Computed values

## MgZn5S4Te2 [P3m1]
PET-MAD-S 1.6 (machine-learned potential) results
formation energy: -0.87 eV per atom

## RbF2 [I4/mmm], +3% uniaxial strain along [100], other dimensions held
PBEsol results
density of states within about 0.2 eV of the Fermi level: 1.261 states/eV per atom
mean Fermi velocity: 1.487 10⁵ m/s
energy relative to the unstrained cell: 1.797 meV/atom
uniaxial stress, positive in tension: 1.018 GPa

## YGaF6 [Fm-3m]
PET-MAD-S 1.6+D3(BJ) (machine-learned potential) results
bulk modulus: 95 GPa

## Ti2InN [R3m]
PBEsol results
resistivity from phonons at 300 K (in the basal plane): 25.56 μΩ cm
resistivity from phonons at 300 K (along c): 70.72 μΩ cm
electron-phonon coupling constant λ: 0.389
electrons' mean free path at 300 K: 6.108 nm

## In3AlAs3Bi [R3m]
PET-MAD-S 1.6 (machine-learned potential) results
remark: without LO-TO splitting
highest zone-center phonon frequency: 299 cm⁻¹

## Y2Ni2Te [P-6m2], +1% biaxial strain parallel to (0001)
r2SCAN results
strain normal to the (0001) plane: -0.938 %

## TaMo5 [Cmmm]
PBEsol results
density of states within about 0.2 eV of the Fermi level: 0.516 states/eV per atom
Drude plasma energy (mean over directions): 7.199 eV
resistivity times mean free path, ρλ (mean over directions): 7.947 10⁻¹⁶ Ω m²

## MgNb2Rh3 [P4/mmm]
PBEsol results
density of states within about 0.2 eV of the Fermi level: 0.877 states/eV per atom
shear modulus (Hill average): 69.67 GPa
Young's modulus (Hill average): 185.0 GPa
elastic constant C11: 261.1 GPa
elastic constant C12: 122.1 GPa
elastic constant C13: 150.0 GPa

## RbNaZn2As2 [P-3m1]
GAM results
elastic constant C33: 28.78 GPa
elastic constant C44: 10.35 GPa
Poisson's ratio (Hill average): 0.215
longitudinal speed of sound in a polycrystal: 3.583 km/s
transverse speed of sound in a polycrystal: 2.159 km/s
elastic Debye temperature: 235.9 K

## In2Al2P3Sb [Pmm2]
PBEsol results
lowest optical phonon at the zone centre (negative if imaginary): 43.80 cm⁻¹
mean lattice thermal conductivity at 300 K: 14.01 W/(m K)
mean lattice thermal conductivity at 300 K with a single isotope of each element: 14.08 W/(m K)

## ZrVSn [I4/mmm]
PBEsol results
density of states within about 0.4 eV of the Fermi level: 0.729 states/eV per atom
highest zone-centre vibration of the computed cell: 278.2 cm⁻¹

## CsK2F3 [P-3m1]
N12 results
mean electron effective mass: 0.49 electron masses

## SrMg2N2 [P-3m1], +2% biaxial strain parallel to (0001)
AM05 results
volume: 14.7 Å³ per atom

## LaIrGe3 [I4mm]
mBEEF results
density of states within about 0.2 eV of the Fermi level: 0.283 states/eV per atom

## hexagonal ZnS
r2SCAN results
volume: 19.6 Å³ per atom
measured: volume = 19.81 Å³/atom (diffraction)

## zincblende MgTe, +1.6% biaxial strain in (001), no Poisson relaxation
optB88-vdW results
theoretical smallest direct gap: 2.274 eV
measured: unstrained MgTe (F-43m): band gap = 3.5 eV (quoted in the Experimental column of Table 1)

## BeCu2Br4 [I-42m]
MACE-MPA-0 (machine-learned potential) results
lowest optical phonon at the zone centre (negative if imaginary): 43.21 cm⁻¹

## V2Rh3 [Immm], 12 GPa
PET-OMAD-S (machine-learned potential) results
remark: without LO-TO splitting
highest zone-center phonon frequency: 262 cm⁻¹

## K2NaAuO [P4/mmm]
vdW-DF3-opt2 results
remark: doubtful; without LO-TO splitting
highest zone-center phonon frequency: 396 cm⁻¹

## AlB2N3 [P-4m2]
MS1 results
volume: 7.3 Å³ per atom

## La3PdAl3Si2 [P-62m]
HSE06 results
volume: 22.1 Å³ per atom

## AuAg [Pmmn]
HSE06 results
theoretical band gap: 0.00 eV

## HfWSi2C4 [P3m1]
PBEsol results
density of states within about 0.2 eV of the Fermi level: 0.325 states/eV per atom

## SrGeAs2O8 [C2/m]
CHGNet 0.3.0 (machine-learned potential) results
remark: without LO-TO splitting
highest zone-center phonon frequency: 866 cm⁻¹